Computed values

Q: What does PET-MAD, by classical dynamics at 300 K give for Sr2Ca3Lu4O11 (space group No. 12) (temperature: 2400)?
A: The linear thermal expansion coefficient at 300 K from molecular dynamics with a universal interatomic potential is 12.7 ppm/°C.

Task: estimate the r2SCAN+rVV10 result for alpha-magnesium sulphate.
Answer: V/N 10.8 Å3/atom
Measurements on it find a volume of 11.03 Å³/atom (300 K, diffraction).

Task: estimate the r2SCAN meta-GGA result for molybdenum monoboride (MoB) (space group No. 62).
Answer: V/N 10.3 Å3/atom
Experiment gives MoB (I41/amd) a volume of 10.23 Å³/atom (diffraction).

Task: estimate the GGA-PBE result for LaIr3 (space group R-3m).
Answer: mass per unit volume 15.79 g/cc, cohesive energy per atom 7.08 eV per atom and electronic density of states at the Fermi level N(EF) 0.93 per eV per atom

Task: estimate the r2SCAN+U+rVV10 result for rutile ferrous fluoride.
Answer: V/N 12.1 Å3/atom
Measurements on FeF2 (P42/mnm) find a volume of 12.16 Å³/atom (diffraction).

Task: estimate the r2SCAN+U result for KTiO2 (space group No. 166).
Answer: V/N 12.9 Å3/atom

Task: estimate the r2SCAN+rVV10, for its lowest face result for AgCuCl2 (space group No. 160).
Answer: surface energy 0.29 J m-2 and surface ionization energy 5.58 eV

Q: What does G0W0 from r2SCAN, before the exciton give for rock-salt SrSe (space group Fm-3m)?
A: The theoretical QP gap Eg (G₀W₀, no e–h interaction) is 4.04 eV.